{"formula": "ZrTiGe₂O₈", "sg": "Immm", "case": "under 5 GPa pressure", "xc": "r2SCAN+SOC", "calculated min. direct gap [eV]": 1.997}
{"formula": "In2Al2PSbAs2", "sg": "Pm", "xc": "PBEsol", "calculated min. direct gap [eV]": 0.571}
{"formula": "In₃Ga₅Se₅S₃", "sg": "P3m1", "case": "(0001) in-plane biaxial strain of +1.5%, no out-of-plane cell relaxation", "xc": "B1WC", "calculated min. direct gap [eV]": 1.332}
{"formula": "Na₂La₄Ta₂S₁₁O", "sg": "P1", "xc": "optB86b-vdW", "calculated min. direct gap [eV]": 1.509}
{"formula": "AgScGeO₄", "sg": "I-4", "xc": "DD-RSH-CAM", "calculated min. direct gap [eV]": 6.106}
{"formula": "YScV₂O₈", "sg": "I-4", "case": "+1.5% isotropic strain within the (001) plane", "xc": "PBEsol", "calculated min. direct gap [eV]": 2.518}
{"formula": "MgZnO2", "sg": "P-4m2", "xc": "HSE06", "calculated min. direct gap [eV]": 3.436, "experiment": "MgZnO2 (alloy, P63mc): band gap = 4.5 eV (film)"}
{"formula": "HgCd₃STe₃", "sg": "R3m", "xc": "r2SCAN+D4", "calculated min. direct gap [eV]": 0.232}
{"formula": "LaBi2O4Br", "sg": "P4/mmm", "case": "on the lattice of YBi2O4Br", "xc": "LDA", "calculated min. direct gap [eV]": 1.495}
{"formula": "NaYS2", "sg": "R-3m", "xc": "evGW0@r2SCAN", "calculated min. direct gap [eV]": 5.008}
{"formula": "Bi3SbS3Te3", "sg": "Pm", "xc": "HSE06+D3(BJ)", "calculated min. direct gap [eV]": 0.584}
{"formula": "Pb3GeS4", "sg": "Amm2", "case": "on the lattice of Pb3SnS4", "xc": "r2SCAN0+SOC", "calculated min. direct gap [eV]": 2.066}
{"formula": "Ba₂OPo", "sg": "P4/nmm", "xc": "r2SCAN+D4", "calculated min. direct gap [eV]": 2.046}
{"formula": "ordered In₀.₂₅Al₀.₇₅As", "sg": "P3m1", "case": "with the lattice vectors of InAl₃P₄", "xc": "TASK", "calculated min. direct gap [eV]": 2.608}
{"formula": "Sc₂InAlN₄", "sg": "R-3m", "case": "+1.5% isotropic strain within the (0001) plane", "xc": "HSE06", "calculated min. direct gap [eV]": 3.462}
{"formula": "B₃NP₂", "sg": "Imm2", "case": "ε_[010] = -1.5%, uniaxial", "xc": "PBEsol0", "calculated min. direct gap [eV]": 2.691}
{"formula": "MgZn₂Te₃", "sg": "P3m1", "case": "with the lattice vectors of MgCd₂Te₃", "xc": "HSE06", "calculated min. direct gap [eV]": 1.679}
{"formula": "CdSc₂Se₄", "sg": "P-42m", "xc": "HSE06", "calculated min. direct gap [eV]": 2.895}
{"formula": "BeHg₄Se₅", "sg": "I-4", "xc": "PBE0", "calculated min. direct gap [eV]": 1.160}
{"formula": "CdHgZn₃S₅", "sg": "R3m", "xc": "HSE06", "calculated min. direct gap [eV]": 1.888}
{"formula": "ordered Zn₀.₂₅Cd₀.₇₅O", "sg": "Pmmm", "xc": "HSEsol", "calculated min. direct gap [eV]": 0.962, "experiment": "Zn0.25Cd0.75O (alloy, Fm-3m): optical gap = 2.8 eV"}
{"formula": "Zr₃S₂Se₄", "sg": "P-3m1", "xc": "rVV10", "calculated min. direct gap [eV]": 0.643}
{"formula": "ScSeF", "sg": "C2/m", "xc": "HSE06+D3", "calculated min. direct gap [eV]": 2.663}
{"formula": "BaSrCdP₂", "sg": "Cmc2₁", "case": "with the lattice vectors of BaSrZnP₂", "xc": "HSE06", "calculated min. direct gap [eV]": 1.649}
{"formula": "Ba₂LuO₃Cl", "sg": "P4/nmm", "xc": "HSE06", "calculated min. direct gap [eV]": 4.858}
{"formula": "K₂Ba₂BiSb", "sg": "P-4m2", "case": "(100) in-plane biaxial strain of -2.25%, no out-of-plane cell relaxation", "xc": "HSE06", "calculated min. direct gap [eV]": 1.540}
{"formula": "stannite-type Cu₂HgSnS₄", "case": "ε_[110] = +2%, uniaxial", "xc": "HSE06", "calculated min. direct gap [eV]": 0.667, "experiment": "unstrained Cu2HgSnS4 (I-42m): band gap = 0.83 eV (powder, UV/Vis/NIR diffuse reflectance)"}
{"formula": "ZnIn₂SnO₆", "sg": "R3", "case": "ε_[0001] = +2.4%, uniaxial", "xc": "r2SCAN0", "calculated min. direct gap [eV]": 4.044}
{"formula": "Sc₂Te₃", "sg": "R-3", "xc": "HSE06", "calculated min. direct gap [eV]": 1.126}
{"formula": "InAl5As6", "sg": "C222", "xc": "WC", "calculated min. direct gap [eV]": 1.484}
{"formula": "Mg₂AgAlTe₄", "sg": "I-42m", "xc": "HSE06", "calculated min. direct gap [eV]": 2.620}
{"formula": "BaSrBi2S5", "sg": "Cm", "case": "+3.6% shear strain between [100] and [010]", "xc": "DD-r2SCANH", "calculated min. direct gap [eV]": 2.263}